Calculated properties

trigonal titanium(IV) oxide (space group P3_221, #154)
functional: DFT-PBEsol
remark: without LO-TO splitting
top zone-centre optical mode: 975 cm^-1
expt.: TiO2 (rutile, P42/mnm): highest zone-centre phonon 826 cm⁻¹ (Raman)

monoclinic ZrSi2O6 (space group C2, #5), lattice fixed to that of GeSi2O6
functional: DFT-HSE06
computed direct band gap: 7.050 eV

B1 indium mononitride
functional: DFT-r2SCAN
remark: without LO-TO splitting
top zone-centre optical mode: 284 cm^-1
expt.: InN (F-43m): highest zone-centre phonon 457 cm⁻¹ (film, Raman scattering)

monoclinic Nb2SrC2 (space group P2/m, #10), biaxially strained by +2% in the (010) plane, cell otherwise fixed
functional: DFT-PBEsol
average DOS within approximately ±0.2 eV of the Fermi level: 0.652 states/eV per atom
total energy per atom referenced to zero strain: 12.62 meV per atom
⟨σ∥⟩ (tension positive): 5.862 GPa

hexagonal Mo2WTaAs4 (space group P-6m2, #187)
functional: DFT-r2SCAN
average DOS within approximately ±0.2 eV of the Fermi level: 0.990 states/eV per atom

orthorhombic Sr2SbCoO5 (space group Ima2, #46)
functional: DFT-r2SCAN
net magnetization: 0.00 μB per atom

monoclinic Ge4ScBi3Te10 (space group Pm, #6)
functional: rev-vdW-DF2
formation enthalpy: -0.31 eV/atom

hexagonal AlInN2 (space group P-6m2, #187)
functional: WC
computed direct band gap: 1.277 eV
expt.: Al0.5In0.5N (alloy, wurtzite, P63mc): optical gap 2.56 eV (film, sputtered on sapphire, degenerate n-type 10^20-10^21 cm-3, Burstein-Moss shifted)